Calculated properties

B19 PtMo was studied in TPSS, where its calculated bandgap equals 0.00 eV.
Within PET-MAD-S 1.6 (machine-learned potential), Sn2SiGeO8 [#1] (+1.6% isotropic strain within the (010) plane) is found to have a cell volume per atom of 18.3 Å³/atom.
Within HSE03, Al2B3N3P2 [Cm] (at 20 GPa) is found to have a calculated direct gap E_g,dir of 1.995 eV.
Within HSE06, hexagonal ZnTe [#186] (+0.8% isotropic strain within the (0001) plane) is found to have a calculated bandgap of 1.74 eV. Experiment gives ZnTe (P63mc) a band gap of 2.3 eV (nanostructure, micro-photoluminescence of single nanowires at room temperature).
Within PBE, TeSO6 [R-3] is found to have a calculated direct gap E_g,dir of 1.536 eV.
AlLaK2Te4 [#12] was studied in PBEsol, where its frequency of the lowest Γ-point optical mode (negative values denote imaginary frequencies) equals 44.51 1/cm.
HfSnVTe6 [P3m1] was studied in PBE+D3(BJ), where its formation energy equals -0.37 eV/atom.
Within PBE, ZnFe2HfO6 [R3] (+1.5% shear strain between [0001] and [11-20]) is found to have a strain energy of 0.333 meV per atom and a shearing stress of 0.613 GPa.
SnPbSi [C2/m] was studied in LDA, where its frequency of the lowest Γ-point optical mode (negative values denote imaginary frequencies) equals 14.74 1/cm.
B2 PdAl [#221] (ε = +1.6% along [110], all other strain components zero) was studied in PET-OMAD-S (machine-learned potential) (remark: without LO-TO splitting), where its highest Γ-point phonon frequency equals 238 1/cm.
Ti6HfN7 [#12] (-1.6% uniaxial deformation along [001]) was studied in GFN1-xTB (tight binding), where its strain energy equals 1.911 meV per atom and its axial stress under uniaxial loading (tensile positive) equals -4.444 GPa.
Within GFN1-xTB (tight binding), β-Si3N4 [P63/m] (started as P63) is found to have a calculated direct gap E_g,dir of 5.208 eV. When Si3N4 (c (cubic), Fd-3m) is measured, the band gap is 4.8 eV.
BiSrSi2 [#123] (at a pressure of 0.5 GPa) was studied in PBE, where its calculated bandgap equals 0.00 eV.
Within PBE+U, Ta2Gd2BaO9 [#41] is found to have a cell volume per atom of 14.5 Å³/atom.
GeSi5N8 [#6] ([010], [001] shear strain component = +6.75%) was studied in GFN1-xTB (tight binding), where its CBM effective mass equals 0.91 m₀.
RuBiO3 [#161] was studied in PBE (remark: without LO-TO splitting), where its highest Γ-point phonon frequency equals 520 1/cm.